With r²SCAN, intrinsic part, bands filled at 300 K, we obtain for CHf<sub>2</sub>S MAX phase a σ<sub>SH</sub> (r2SCAN) of -597 ħ/e S/cm and a collinear spin Hall conductivity from r2SCAN with spins parallel to the spin current of 39 ħ/e S/cm.
With r²SCAN, we obtain for Cu<sub>2</sub>ScZr [Fm-3m] a shear modulus of 38 GPa and a Young's modulus E of 103 GPa.
With r²SCAN, we obtain for Zr2GaN [P63/mmc] an incompressibility of 156 GPa.
With r²SCAN+rVV10, we obtain for Al<sub>6</sub>Sb<sub>4</sub>Te<sub>3</sub> [Imm2] an incompressibility of 35 GPa.
With r²SCAN+U, we obtain for O<sub>8</sub>RuTi<sub>3</sub> [P2/m] a ρ of 4.90 g/cm³ and an E<sub>compound</sub> − E<sub>competing</sub> phases of 36 meV/atom.
Calculations on CaRb<sub>2</sub>Sn [P6<sub>3</sub>/mmc] with HSE06+D3 yield a total magnetic moment per atom of 0.00 Bohr magnetons per atom.
Calculations on Mg<sub>6</sub>Rh<sub>3</sub>Sn [P4/mmm] with phonons alone in PBEsol, at 300 K yield an electron mean free path at 300 K of 14.9 nm.
With r²SCAN, we obtain for CoGa<sub>2</sub> [P4/mmm] a Young's modulus E of 182 GPa.
With r²SCAN, we obtain for cubic boron monophosphide a position of the strongest Raman peak above 50 cm⁻¹ of 819 cm⁻¹, a Raman scattering efficiency of the strongest peak above 50 cm⁻¹ of 2685.5 10⁻⁹ per cm and steradian, a combined scattering efficiency of all Raman peaks above 50 cm⁻¹ (longitudinal optical phonons omitted) of 2685.5 10⁻⁹ per cm and steradian, a fraction of the total integrated Raman intensity in the strongest peak of 100 % and a frequency of the highest optical mode at q = 0 neglecting LO–TO splitting of 819 cm⁻¹. Measurements on BP (F-43m) find a highest zone-centre phonon of 794 cm⁻¹ (zinc blende, 300 K, Raman scattering).
Calculations on RbSn3Sb3 [Pnma] with HSE06 yield a total magnetic moment per atom of 0.00 Bohr magnetons per atom.
Calculations on ZnSnO2 [Pbca] with HSE06 yield a ΔH<sub>f</sub> of -1.37 eV/atom.
Calculations on B<sub>2</sub>CoFe [Pmc2<sub>1</sub>] with PBEsol yield a calculated VBM–CBM gap of 0.00 eV.
Calculations on Co<sub>3</sub>FeGa<sub>4</sub> [P4/mmm] with r²SCAN yield a shear modulus of 85 GPa and a Young's modulus E of 216 GPa.
Calculations on N<sub>3</sub>Ti<sub>3</sub>Zr [Cm] with linear response in PBEsol yield an electron-phonon coupling strength of 0.39.
Calculations on N<sub>4</sub>OTi<sub>5</sub> [I4/m] with linear response in PBEsol yield an electron-phonon coupling strength of 0.65.
With r²SCAN+rVV10, we obtain for the (112) surface of ZnBeS2 [P-4m2] a surface energy per unit area of 0.73 J/m^2.
Calculations on zircon-type scandium orthovanadate with the Bethe-Salpeter equation (on r²SCAN's bands) yield a S<sub>1</sub> exciton binding energy (BSE) of 0.734 eV, an energy spacing from the lowest singlet exciton (S<sub>1</sub>) to the first nondark one of 324 meV and an energy of the lowest singlet exciton relative to the lowest triplet of 360.3 meV.
Calculations on Bi<sub>4</sub>Ga<sub>4</sub>In<sub>6</sub>O<sub>21</sub>Sc<sub>2</sub> [Cm] (wavelength: 633, thickness: 10) with r²SCAN yield an a* (+ red, − green) of -13, a yellowness (b*) of -9, a CIELAB chroma of 16, a planar-surface α<sub>s</sub> of 55 %, a visible light transmittance of a film 10 nm thick of 80 % and a width of the spectral range with hyperbolic behavior of 0.92 eV.
With r²SCAN, we obtain for AgSe [Pa-3] a ρ of 6.52 g/cm³, an E<sub>compound</sub> − E<sub>competing</sub> phases of 37 meV/atom and a cohesive energy E<sub>c</sub> of 2.77 eV/atom.
With rev-vdW-DF2, we obtain for FHY [P4/nmm] a volume of 12.6 Å^3/atom.
With HSE06, we obtain for SSe<sub>2</sub> [P2<sub>1</sub>/c] a calculated VBM–CBM gap of 2.63 eV.
Calculations on Cr2F5 [C2/c] (temperature: 300) with Boltzmann equation in PET-OMat, on a structure that the potential relaxed and DFT didn't yield a mean phonon thermal conductivity κ<sub>ph</sub> at 300 K from the Peierls-Boltzmann equation with a learned interatomic potential of 2.96 W/(m K), a maximum directional lattice thermal conductivity κ<sub>lat</sub> at T = 300 K (BTE with MLIP force constants) of 3.88 W/(m K), a lattice thermal conductivity along the least conductive direction at 300 K (BTE, machine-learned potential) of 1.81 W/(m K), a highest-to-lowest directional ratio of lattice thermal conductivity κ<sub>l</sub> at 300 K obtained by solving the BTE with a machine learning potential (MLP) of 2.15, an average lattice thermal conductivity without isotope scattering at 300 K from the Boltzmann transport equation with a machine-learned interatomic potential of 2.97 W/(m K) and a MLIP-BTE average phonon linewidth normalized by frequency at 300 K of 4.48 %.
With r²SCAN+rVV10, we obtain for Be5PoTe4 [R3m] (temperature: 300) a lattice thermal conductivity along the c axis at 300 K (BTE, r2SCAN) of 22.29 W/(m K).
Calculations on InLiSSe [R3m] with r²SCAN+rVV10 yield a shear modulus of 35 GPa and a Young's modulus E of 85 GPa.